LuAgS2 [I4_1md] / HSE06 hybrid DFT / calculated bandgap: 1.88 eV
In2Pb [Fm-3m] / DFT-LDA / average electron speed at the Fermi level: 7.902 10⁵ m/s
CdHg3S4 [R3m], +1.2% uniaxial strain along [11-20] / Stillinger-Weber (force field) / E(ε) − E(0): 0.862 meV atom⁻¹ / σ_uniaxial (tensile > 0): 0.915 GPa
Sn2GeTeSe3 [P1], P1 order with 46% unlike pairs / HSE06 hybrid DFT / calculated bandgap: 0.00 eV
Cu2ZnZrSe3Te [Cm] / SevenNet-l3i5 (machine-learned potential) / minimum optical phonon frequency ω_min at the Γ point (imaginary modes negative): 57.78 1/cm
VNi2Te6 [C2/m] / rVV10 (remark: without LO-TO splitting) / top zone-centre optical mode: 218 1/cm
C2N2S3 [Pnma], at 8 GPa / optPBE-vdW / average volume per atom: 14.8 Å³ per atom; vs lab value: C2N2S3 (Pnma) at ambient pressure: volume 20.20 Å³/atom (diffraction)
C20H20F6O4PS12 [P-1], at 1 GPa / rVV10 / density of states within about 0.4 eV of the Fermi energy: 0.065 states/eV per atom
Ta3SnC4 [Pm] / r2SCAN meta-GGA / average volume per atom: 13.9 Å³ per atom
Na4Co7O16 [P2_1] / r2SCAN meta-GGA / elastic-constant Debye temperature T_D: 451.9 K
ZrPd7Pt [Imm2], on the lattice of WPd7Pt / r2SCAN meta-GGA / average nearest-neighbor distance ⟨d_NN⟩: 2.752 Å / ⟨d_NN⟩ (Zr site, 12-fold coordination): 2.764 Å
2H-WSe2 [P63/mmc] / DFT-LDA / m_h* (harmonic average over directions): 0.838 m0 / median energy of optical excitations: 4.231 eV; vs lab value: WSe2 (2H (Bernal-stacked) bilayer, P63/mmc): hole mass 0.38 m_e (few layers, 2 layers, scanning SET compressibility)
FrKMnF5 [Pmmm], +5.4% shear strain between [001] and [100] / r2SCAN meta-GGA / net spin moment: 0.00 Bohr magnetons per atom
L12 PtNi3 [Pm-3m], no spin / RPA@PBEsol (remark: doubtful: it includes the strain energy of another functional's geometry) / total energy relative to the FM-initialised calculation: 55.03 meV per Ni atom
Mg2GdAu [I4/mmm] / HSE06 hybrid DFT / longitudinal sound speed in the polycrystalline material: 3.537 km/s / polycrystalline transverse sound velocity: 1.885 km/s / elastic-constant Debye temperature T_D: 227.2 K
BaCo2Ge [P6_3/mmc] / r2SCAN meta-GGA / calculated bandgap: 0.00 eV